CuZnSn [Fmmm] by GGA-PBE => atomic volume 19.0 A^3/atom
In₂GaAs₂Sb [#8] by PET-OMat-S+D3(BJ) (machine-learned potential) => bulk modulus 52 GPa
β-InSe [#194], isolated sheet, 2-layer by r2SCAN+rVV10 => cleavage energy Ecl 0.24 J m⁻²
MgCdS2 [P3m1], (11-20) surface, 6.1 Å film by PBE0@PBE => calculated Eg 4.29 eV
MgZnPI [#156], (112̄0) surface plane, film 4.3 angstroms in thickness by GGA-PBE => electron affinity 3.28 eV
β-Si₃N₄ [#176] by PBE+D3(BJ) => calculated largest spacing between adjacent energy levels near the Fermi level 4.309 eV, calculated energy separation between the highest filled and lowest empty states 4.309 eV [measured: Si3N4 (amorphous): band gap = 5.0 eV (stoichiometric)]
phase III Na₂SO₄ by LDA+U => electron band mass 0.51 m_e
sodium platinum oxide (Na₂PtO₂) [#71] by GGA-PBE => unit cell dimension a 3.174 Å, b lattice parameter 4.650 Å, cell length c 9.595 Å, crystallographic density Dx 6.403 g/cm³, nearest-neighbor distance averaged over all atoms 2.182 Å, smallest interatomic separation 2.068 Å [measured: a = 3.119, b = 4.585, c = 9.588 Å (diffraction, on the paper's own axes)]